Calculated properties

ordered PbS0.5Se0.5, two-dimensional (2D) nanosheet
functional: HSE06@PBE
theoretical direct band gap: 1.863 eV

cubic perovskite TiBaO3, +2.4% biaxial strain in the (001) plane
functional: PBE
remark: doubtful
reciprocal of the direction-averaged inverse hole effective mass: 1.205 m₀

GeSe2 (space group P-3m1, trigonal)
functional: PBE+D3(BJ)
mean atomic volume: 22.2 Å³/atom

Li6O2ClBr (space group P4/mmm), +2% biaxial strain in the (001) plane
functional: PBEsol
frequency of the lowest Γ-point optical mode (negative values denote imaginary frequencies): 104.5 cm-1

Ga2SbAsSe3Te3, two-dimensional (2D) nanosheet
functional: LDA
remark: doubtful
VBM depth below vacuum: 5.36 eV

MoTiPb2O6 (space group Fm-3m, cubic)
functional: PBEsol
remark: doubtful
magnetic moment: 0.05 Bohr magnetons per atom

ordered AlP0.5As0.5 (space group P3m1, trigonal)
functional: HSE06@PBE
theoretical bandgap energy: 2.31 eV

MgZnAl4O8 (space group F-43m)
functional: MACE-MPA-0+D3(BJ) (machine-learned potential)
remark: without LO-TO splitting
ω_max(Γ): 746 cm-1

Ni6FeMn (space group P4/mmm, tetragonal)
functional: PBEsol
electronic DOS in a window of about ±0.2 eV centered on the Fermi energy: 0.750 states/eV per atom
degree of spin polarisation around EF: -38.11 %
maximum spin magnetic moment on a single atom: 3.364 μB

MoReS4 (space group R3m, rhombohedral)
functional: PBE+D3(BJ)
mean atomic volume: 17.1 Å³/atom

CrMnBa2O6 (space group P4/mmm, tetragonal)
functional: LDA+U
remark: not the ground state
electronic DOS in a window of about ±0.2 eV centered on the Fermi energy: 0.434 states/eV per atom
degree of spin polarisation around EF: 98.48 %
maximum spin magnetic moment on a single atom: 3.060 μB

TiZr2Pb3O9 (space group Amm2, orthorhombic)
functional: PBE+U
reciprocal of the direction-averaged inverse hole effective mass: 0.579 m₀

NaVO2 (space group C2/m)
functional: PET-OMat-S (machine-learned potential)
mean atomic volume: 11.1 Å³/atom

ordered In0.25Ga0.75S (space group P3m1, trigonal)
functional: PET-MAD-S 1.6+D3(BJ) (machine-learned potential)
elastic stiffness coefficient c44: 11.12 GPa
Poisson's ratio νH in the Hill approximation: 0.259

In2Ga2Al3As7 (space group I-4m2)
functional: r2SCAN
E_form: -0.50 eV per atom

AlCaLiP2 (space group Pmmm, orthorhombic)
functional: LDA
electronic DOS in a window of about ±0.2 eV centered on the Fermi energy: 0.453 states/eV per atom

Al2InSb2As (space group Imm2, orthorhombic)
functional: PBE
E_form: -0.23 eV per atom

ScIn2BN4 (space group P3m1)
functional: r2SCAN
remark: without LO-TO splitting
ω_max(Γ): 1249 cm-1

PbSi2 (space group I4/mmm), on the lattice of SnSi2
functional: PBEsol
mean nearest-neighbor separation: 2.655 angstrom
avg. NN distance at the Pb site (14 neighbors): 3.184 angstrom

ordered Hf0.5Ti0.5N (space group P-3m1, trigonal)
functional: PET-OMat-S (machine-learned potential)
mean atomic volume: 11.2 Å³/atom

MgZn2O3 (space group P63mc), +0.8% uniaxial strain along [1-100]
functional: PBEsol
E(ε) − E(0): 0.262 meV/atom
uniaxial stress (tension positive): 0.965 GPa

diamond (C)
functional: PBE+SOC
mean atomic volume: 5.8 Å³/atom
measured: volume = 5.67 Å³/atom (303 K, diffraction)

cubic CdS (space group F-43m, cubic)
functional: PBE+D3(BJ)
mean atomic volume: 25.1 Å³/atom
measured: volume = 24.81 Å³/atom (diffraction)

BiCuO2 (space group R-3m, rhombohedral)
functional: LDA
mean atomic volume: 12.6 Å³/atom